Calculated properties

1. ordered CdSe0.2Te0.8 in R3m: PET-OMat-S (machine-learned potential) bulk modulus 36 GPa
2. Zr3TiPb2O4 in Amm2: PBEsol (remark: doubtful) transverse speed of sound in a polycrystal 2.408 km/s, elastic Debye temperature 320.6 K
3. Ta3W2Ti in P3m1: r²SCAN resistivity from phonons at 300 K (in the basal plane) 24.42 μΩ cm, resistivity from phonons at 300 K (along c) 25.31 μΩ cm, electron-phonon coupling constant λ 0.612, electrons' mean free path at 300 K 3.771 nm
4. Rb2BiOF5 in I4mm: r²SCAN calculated band gap 2.42 eV
5. Sr2MgAg in P4mm: HSE06 formation energy -0.09 eV/atom
6. ordered Si0.5Sn0.25Ge0.25 in Cc, -1% uniaxial strain along [001]: MS-PBEl calculated smallest direct gap 0.804 eV
7. Mg3Hf3NiPd5 in Cmm2: r²SCAN formation energy -0.63 eV/atom
8. K2Pt in Fm-3m: r²SCAN (remark: doubtful: two programs disagree under PBEsol) volume 36.0 Å³/atom
9. wurtzite CdTe in P63mc: HSE06 (remark: without LO-TO splitting) highest zone-center phonon frequency 141 cm-1; vs experiment: CdTe (F-43m): highest zone-centre phonon 141 cm⁻¹ (Raman scattering)
10. half-Heusler ZrCoAs, +1.2% biaxial strain in the (001) plane: SCAN0 calculated band gap 2.67 eV
11. Zr6InSi in Pm-3: r²SCAN density 6.718 g/cm³, mean distance to the nearest neighbour 2.825 Å, lattice constant a 5.546 Å, mean distance from the Si site to its 12 nearest neighbours 3.092 Å
12. Nb3Ru in C2/m: BEEF-vdW volume 16.9 Å³/atom
13. ZrNi2In3 in P6/mmm: PBEsol (remark: doubtful: two programs disagree under PBEsol) lowest optical phonon at the zone centre (negative if imaginary) -69.03 cm⁻¹
14. TiCu2 in Cmcm: r²SCAN density of states within about 0.2 eV of the Fermi level 0.505 states/eV per atom
15. ordered ZnSiP1.5As0.5 in C2: PBEsol (remark: doubtful) mean electronic relative permittivity 11.32, long-wavelength refractive index (mean over directions) 3.364
16. Ni2CuAl3 in P2/m: MS1 density of states within about 0.4 eV of the Fermi level 0.297 states/eV per atom
17. Mg2Pb2SnS5 in R3m, at 1 GPa: r2SCANh calculated smallest direct gap 1.433 eV
18. BeAg2SnSe4 in I-42m: PBEsol elastic constant C33 87.16 GPa, elastic constant C44 24.12 GPa, Poisson's ratio (Hill average) 0.360, longitudinal speed of sound in a polycrystal 3.816 km/s, transverse speed of sound in a polycrystal 1.783 km/s, elastic Debye temperature 207.7 K
19. TiNiGa in P-62m, -0.5% biaxial strain in the (10-10) plane: r²SCAN (remark: without LO-TO splitting) highest zone-center phonon frequency 274 cm-1
20. Rh3AsP in I212121, +0.8% biaxial strain in the (100) plane: PET-OMat-S (machine-learned potential) volume 15.0 Å³/atom
21. SrZn2Ge2 in P-3m1: r²SCAN resistivity times mean free path, ρλ (along c) 30.85 10⁻¹⁶ Ω m²
22. Lu3Bi2SbO6 in C2/m: PBEsol volume 17.1 Å³/atom
23. Hf3VCN3 in I4mm: TPSS (remark: not the ground state) density of states within about 0.2 eV of the Fermi level 0.355 states/eV per atom, spin polarisation near the Fermi level 33.26 %, largest spin moment on one atom 1.694 μB
24. KAgCu2Br4 in I222: LDA hole mass (harmonic mean over directions) 1.217 m_e
25. Hf2W3CN4 in P3m1: PET-OMat-S (machine-learned potential) volume 11.0 Å³/atom
26. B19 MoIr in Pmma, -1% uniaxial strain along [001]: HSE06 lowest optical phonon at the zone centre (negative if imaginary) -44.72 cm⁻¹
27. LaYPtCu in Amm2: optPBE-vdW density of states within about 0.2 eV of the Fermi level 0.813 states/eV per atom, mean Fermi velocity 3.808 10⁵ m/s
28. Ti2PdAl3 in R-3m: EAM (force field) (remark: doubtful: it relaxed to a cell whose proportions differ from the given one's by over 8%; without LO-TO splitting) highest zone-center phonon frequency 425 cm-1
29. Nb2SO3 in Pm: TM (remark: doubtful: it includes the strain energy of another functional's geometry) energy of mixing from NbO2 and NbS2 in the R3m structure 23.61 meV/atom
30. CaLu2Ru in P4/mmm: PBEsol (remark: doubtful) mean Fermi velocity 2.766 10⁵ m/s
31. Ti2SiN in R-3m: LDA (remark: without LO-TO splitting) highest zone-center phonon frequency 642 cm-1
32. ordered Ga0.25Sc0.25In0.5N in Cm, -2% biaxial strain in the (100) plane: PBEsol (remark: without LO-TO splitting) highest zone-center phonon frequency 621 cm-1